antiperovskite Cr3GaN in Pm-3m, cubic by RPBE → volume 11 Å³/atom
Cs2ScTlCl6 in Fm-3m, cubic, +1.6% biaxial strain in the (001) plane by LDA → hole mass (harmonic mean over directions) 0.615 m_e, energy relative to the unstrained cell 3.280 meV/atom, mean in-plane stress, positive in tension 1.015 GPa
LiBiGe2O6 in P4/mmm, tetragonal by PBE (remark: without LO-TO splitting) → highest zone-center phonon frequency 817 cm-1
Si7C3Ge4 in R3m, -1% biaxial strain in the (0001) plane by PBE → calculated band gap 0.0 eV
BaAg2Pb in R-3m by PBEsol → volume 29 Å³/atom
Fe2Mn2O7 in Fdd2, orthorhombic by r²SCAN → largest spin moment on one atom 3.850 μB
Co3Pt2Ni3 in P-4m2, tetragonal, +2% biaxial strain in the (001) plane by CHGNet 0.3.0 (machine-learned potential) → volume 12 Å³/atom
zinc-blende SnGe by GFN1-xTB (tight binding) → energy relative to the P3m1 structure -41.56 meV/atom
WMoS2Se2 in Cm, monoclinic, +1.6% uniaxial strain along [010] by PET-MAD-S 1.6+D3(BJ) (machine-learned potential) → energy relative to the unstrained cell 2.825 meV/atom, uniaxial stress, positive in tension 2.983 GPa
manganese phosphorus triselenide in C2/m, monoclinic, on the lattice of MnPS3 by r2SCAN0 (remark: doubtful: the step to a band edge, which was taken from another method's bands, may not hold here) → calculated smallest direct gap 2.717 eV; vs experiment: unstrained MnPSe3 (R-3): band gap 2.5 eV
Sc2MnSiN4 in P-6m2, hexagonal by SevenNet-l3i5 (machine-learned potential) (remark: doubtful: it relaxed to a cell whose proportions differ from the given one's by over 8%) → formation energy -0.8 eV/atom
MgZn2Te3 in Cm, monoclinic by PBEsol → lowest optical phonon at the zone centre (negative if imaginary) 36.71 cm⁻¹
PbSrSn2O6 in P4mm, tetragonal by SevenNet-0 (machine-learned potential) (remark: without LO-TO splitting) → highest zone-center phonon frequency 678 cm-1
cubic zirconia in Fm-3m, cubic by PBEsol (remark: without LO-TO splitting) → highest zone-center phonon frequency 581 cm-1; vs experiment: ZrO2 (monoclinic, P21/c): highest zone-centre phonon 753 cm⁻¹ (powder, Raman spectroscopy)
In3PAs2 in P3m1, trigonal by AM05 → formation energy -0.2 eV/atom
AuCuSn2 in P-31m, trigonal, +2.4% uniaxial strain along [1-100] by PBE+D3(BJ) → volume 21 Å³/atom